DFT results

At the r2SCAN meta-GGA level, the Cu2HgSnTe2Se2 (11-1) surface [C2] shows a γ_surf of 0.35 J/m².
At the r2SCAN+U level, Ni5MnO4(BO3)2 [Pnma] shows a ρ of 5.31 g/cm³ and an energy relative to competing phases of -30 meV/atom.
According to r2SCAN meta-GGA, the TiNbAs (210) surface [Pnma] has a work function Φ of 4.05 eV.
According to r2SCAN meta-GGA, NiRhAs6 [Pmmn] has a formation energy of -0.33 eV atom⁻¹.
According to rev-vdW-DF2, WSi15F64 [P-43m] has a V/N of 16.0 Å³/atom.
At the DD-RSH-CAM level, MgTiN2 [R-3m] shows a theoretical VBM–CBM gap of 1.41 eV.
At the r2SCAN+rVV10 level, CsHf2Br9 [P2/c] shows a formation energy of -1.70 eV atom⁻¹.
At the r2SCAN+rVV10 level, Ag2ZnGeSeS3 [Cm] shows a ρ of 5.03 g/cm³, an energy relative to competing phases of 37 meV/atom and a cohesive energy per atom of 3.42 eV atom⁻¹.
According to r2SCAN+rVV10, LaScIr [P4/nmm] has a ρ of 8.86 g/cm³, an energy relative to competing phases of 15 meV/atom, a cohesive energy per atom of 6.08 eV atom⁻¹ and an electronic density of states at the Fermi level N(EF) of 1.06 per eV per atom.
According to r2SCAN meta-GGA, LiGaCl4 [P21/c] has a formation energy of -1.61 eV atom⁻¹.
According to HSE06 hybrid DFT, NaBa4Sb3O12 [Im-3m] has a theoretical VBM–CBM gap of 3.58 eV.
According to r2SCAN+rVV10, ordered GaSb0.75As0.25 [I-42m] has a V/N of 26.9 Å³/atom.
At the r2SCAN meta-GGA level, half-Heusler ErPdSb shows a V/N of 23.1 Å³/atom.
According to r2SCAN+U, α-Ni2SiO4 has a max. atomic moment of 1.72 μ_B, a Js of 0.00 T and an energy of the lowest non-ferromagnetic order relative to the ferromagnetic state of -4 meV per magnetic atom. As measured, it has an ordered moment of 2.03 μB (for Ni, 2 K, neutron powder diffraction).
According to r2SCANh, trirutile Fe2TeO6 has a theoretical VBM–CBM gap of 2.83 eV.
At the r2SCAN+D4 level, TaSe5 [Cmcm] (spin-unpolarized) shows a formation energy of -0.44 eV atom⁻¹.
At the r2SCAN meta-GGA level, Mg5Hg3 [P63/mcm] shows a magnetic moment per atom of 0.00 μB per atom.
According to DFT (PBEsol), Sr2V5O9 [P4/mmm] has a theoretical VBM–CBM gap of 0.00 eV.
According to r2SCAN+rVV10, Rb2MoSe4 [Pnma] has a ρ of 4.23 g/cm³, an energy relative to competing phases of -20 meV/atom and a cohesive energy per atom of 3.62 eV atom⁻¹.
According to r2SCAN meta-GGA, the LaZn3Ge (130) surface [Cmcm] has a work function Φ of 3.50 eV.
At the r2SCAN meta-GGA level, Sc16Ge15MoO56 [R-3m] (remark: the magnetic order is undecided) shows a magnetic moment per atom of 0.02 μB per atom.
At the r2SCAN+rVV10 level, Cs2LiRuI6 [P-3m1] shows a formation energy of -1.05 eV atom⁻¹.
According to r2SCAN meta-GGA, Dy3Sc2Se7 [C2/m] has a V/N of 24.1 Å³/atom.
At the r2SCAN meta-GGA level, NbS [P-6m2] shows a ρ of 6.64 g/cm³, an energy relative to competing phases of 83 meV/atom, a cohesive energy per atom of 5.76 eV atom⁻¹ and an electronic density of states at the Fermi level N(EF) of 0.63 per eV per atom.